Calculated properties

BaCo2(AsO4)2 (space group P-3) / HSE06, on the structure from r2SCAN+U, of the electrons alone, at long wavelengths / refractive index from the HSE06 hybrid functional: 1.662 / HSE06 birefringence: 0.005
rhombohedral FeMnCl4 (space group R-3m) / HSE06, on the structure from r2SCAN+U+rVV10, of the electrons alone, at long wavelengths / refractive index from the HSE06 hybrid functional: 1.804 / HSE06 birefringence: 0.168
trigonal barium zincate (BaZnO2) (space group P3121) / HSE06, on the structure from r2SCAN0, of the electrons alone, at long wavelengths / refractive index from the HSE06 hybrid functional: 1.898 / HSE06 birefringence: 0.009
wolframite-type magnesium tungstate / HSE06, on the structure from r2SCANh, of the electrons alone, at long wavelengths / refractive index from the HSE06 hybrid functional: 1.978 / HSE06 birefringence: 0.185 [measured: refractive index = 2.016 (at 1064 nm, middle principal value, prisms)]
rhombohedral PaLaTe4 (space group R-3m) / HSE06, on the structure from r2SCANh, of the electrons alone, at long wavelengths / refractive index from the HSE06 hybrid functional: 3.391 / HSE06 birefringence: 0.116
trigonal potassium pentavanadate (K3V5O14) (space group P31m) / HSE06, on the structure from r2SCANh, of the electrons alone, at long wavelengths / refractive index from the HSE06 hybrid functional: 1.921 / HSE06 birefringence: 0.394
AgAlGeTe4 (space group I-4) / HSE06, on the structure from r2SCAN+rVV10, of the electrons alone, at long wavelengths / refractive index from the HSE06 hybrid functional: 3.027 / HSE06 birefringence: 0.047
monoclinic MoNa3N3 (space group Cc) / HSE06, on the structure from r2SCAN, of the electrons alone, at long wavelengths / refractive index from the HSE06 hybrid functional: 2.092 / HSE06 birefringence: 0.268
MgHgSe2 (space group Pmn21) / HSE06, on the structure from r2SCANh, of the electrons alone, at long wavelengths / refractive index from the HSE06 hybrid functional: 2.502 / HSE06 birefringence: 0.087
ZnWN2 (space group P63mc) / HSE06, on the structure from r2SCANh, of the electrons alone, at long wavelengths / refractive index from the HSE06 hybrid functional: 3.304 / HSE06 birefringence: 0.539
α-alumina (space group R-3c) / HSE06, on the structure from r2SCAN, of the electrons alone, at long wavelengths / refractive index from the HSE06 hybrid functional: 1.745 / HSE06 birefringence: 0.008 [measured: refractive index = 1.76 (sapphire, visible), size of the birefringence = 0.008 (corundum, ruby and sapphire varieties)]
hexagonal TaLiO2 (space group P63/mmc) / HSE06, on the structure from r2SCANh, of the electrons alone, at long wavelengths / refractive index from the HSE06 hybrid functional: 2.675 / HSE06 birefringence: 1.132